First-principles data

Crystal & Symmetry & System & Theory & Remark & Result & observed \\
\hline
CaMnSi2O6 & R-3 & uniaxial [11-20] strain of -1% & r2SCAN & - & mean atomic volume 13 Å^3/atom & unstrained CaMnSi2O6 (C2/c): volume = 11.48 Å³/atom (diffraction) \\
RuRhP & F-43m & - & BLYP & - & average DOS within approximately ±0.2 eV of the Fermi level 1.066 states/eV per atom; average electron speed at the Fermi level 4.312 10⁵ m/s; G_Hill 48.33 GPa; VRH Young's modulus 133.6 GPa; elastic tensor component C11 364.0 GPa; elastic tensor component C12 101.8 GPa & - \\
AlB5N6 & P3m1 & - & r2SCAN & without LO-TO splitting & top zone-centre optical mode 1267 cm⁻¹ & - \\
ZnIn2SeS3 & Cm & - & SevenNet-0 (machine-learned potential) & without LO-TO splitting & top zone-centre optical mode 283 cm⁻¹ & - \\
Cu2ZnHfSe4 & I-4 & - & r2SCAN & - & mean atomic volume 23 Å^3/atom & - \\
YTi2Ru3 & P4/mmm & - & HSE06 & - & formation enthalpy -0.8 eV atom⁻¹ & - \\
Mn2CoAl & F-43m & - & MACE-MPA-0 (machine-learned potential) & without LO-TO splitting & top zone-centre optical mode 277 cm⁻¹ & - \\
ScAlTe3 & P21/m & - & PBEsol & - & Debye temperature ΘD from the average sound velocity 164.2 K & - \\
NbNi4Al5 & P4/mmm & - & LDA & - & average DOS within approximately ±0.2 eV of the Fermi level 0.365 states/eV per atom & - \\
Ag2Sn3 & P-3m1 & - & rev-vdW-DF2 & - & formation enthalpy 0.1 eV atom⁻¹ & - \\
Hf3TiIn & Imm2 & uniaxial [100] strain of +2% & PBEsol & - & mean atomic volume 21 Å^3/atom & - \\
orthorhombic tricopper germanide & - & under biaxial strain of -0.75% in the (001) plane & PET-OMat-S (machine-learned potential) & - & mean atomic volume 13 Å^3/atom & - \\
SnSi3 & P-4m2 & - & PBEsol & without LO-TO splitting & top zone-centre optical mode 454 cm⁻¹ & - \\
ZrMo2N & P4/nmm & - & MS-B86bl & - & mean atomic volume 14 Å^3/atom & - \\
stannite CZSiS & - & - & LDA & - & theoretical bandgap 1.2 eV & Cu2ZnSiS4 (α, orthorhombic): band gap = 3.25 eV \\
BeCdSe2 & Cm & 1.5 GPa & r2SCAN & without LO-TO splitting & top zone-centre optical mode 510 cm⁻¹ & - \\
B7P2N3Sb2 & R3m & - & GAM & - & average DOS within approximately ±0.4 eV of the Fermi level 0.123 states/eV per atom & - \\
CaScGa & P4/nmm & - & HSE06 & - & G_Hill 24.75 GPa; VRH Young's modulus 62.60 GPa; elastic tensor component C11 94.83 GPa; elastic tensor component C12 1.58 GPa; elastic tensor component C13 34.21 GPa; elastic tensor component C33 70.42 GPa & - \\
Zn4Se3Te & Cm & - & Stillinger-Weber (force field) & - & G_Hill 33.15 GPa; VRH Young's modulus 86.60 GPa; Voigt-Reuss-Hill Poisson ratio ν_VRH 0.306; vL (polycrystal) 4.713 km s⁻¹; transverse wave speed cT in a polycrystalline solid 2.491 km s⁻¹; Debye temperature ΘD from the average sound velocity 286.1 K & - \\
In4Ga2P3As3 & P3m1 & - & r2SCAN & - & formation enthalpy -0.4 eV atom⁻¹ & - \\
Mg2HgZn2Se5 & R3m & - & r2SCAN+D3(BJ)+SOC & - & mean atomic volume 25 Å^3/atom & - \\
Hf2AlC MAX phase & P63/mmc & - & SevenNet-0 (machine-learned potential) & - & G_Hill 56.92 GPa; VRH Young's modulus 149.9 GPa; elastic tensor component C11 208.7 GPa; elastic tensor component C12 86.60 GPa; elastic tensor component C13 106.8 GPa; elastic tensor component C33 213.4 GPa & - \\
VGeP & P4/nmm & - & HSE06 & - & elastic tensor component C33 429.5 GPa; elastic tensor component C44 102.7 GPa; Voigt-Reuss-Hill Poisson ratio ν_VRH 0.197; vL (polycrystal) 7.411 km s⁻¹; transverse wave speed cT in a polycrystalline solid 4.553 km s⁻¹; Debye temperature ΘD from the average sound velocity 622.6 K & - \\
PdPtGe2S4Se2 & Cm & - & optB88-vdW & - & mean atomic volume 23 Å^3/atom & - \\
ZrGe2O6 & P-31m & [11-20]–[0001] shear strain: +4.5% & PBEsol & - & theoretical bandgap 3.4 eV & - \\
Ga2Al3N5 & Imm2 & - & r2SCAN & - & theoretical bandgap 3.6 eV & Al0.6Ga0.4N (alloy, wurtzite, P63mc): band gap = 4.72 eV (film, 295 K, optical transmission) \\
RbKSSe & P3m1 & - & r2SCAN+D3(BJ)-ATM & - & theoretical bandgap 1.3 eV & - \\
Na2ThSnS4 & P2/m & - & HSE06 & - & mean atomic volume 25 Å^3/atom & - \\
AuZn5 & P-62m & under biaxial strain of -1% in the (0001) plane & r2SCAN+rVV10 & - & mean atomic volume 14 Å^3/atom & - \\
ZnPbF6 & R-3 & - & PBEsol & - & mean atomic volume 14 Å^3/atom & volume = 13.86 Å³/atom (diffraction) \\
Ga4P3Sb & I-42m & - & PBEsol & doubtful & mean electronic dielectric constant ε∞ 12.56; isotropically averaged refractive index n(λ → ∞) 3.544 & - \\
Sc2AlGaW2O12 & P-3 & - & r2SCAN & - & theoretical bandgap 2.7 eV & - \\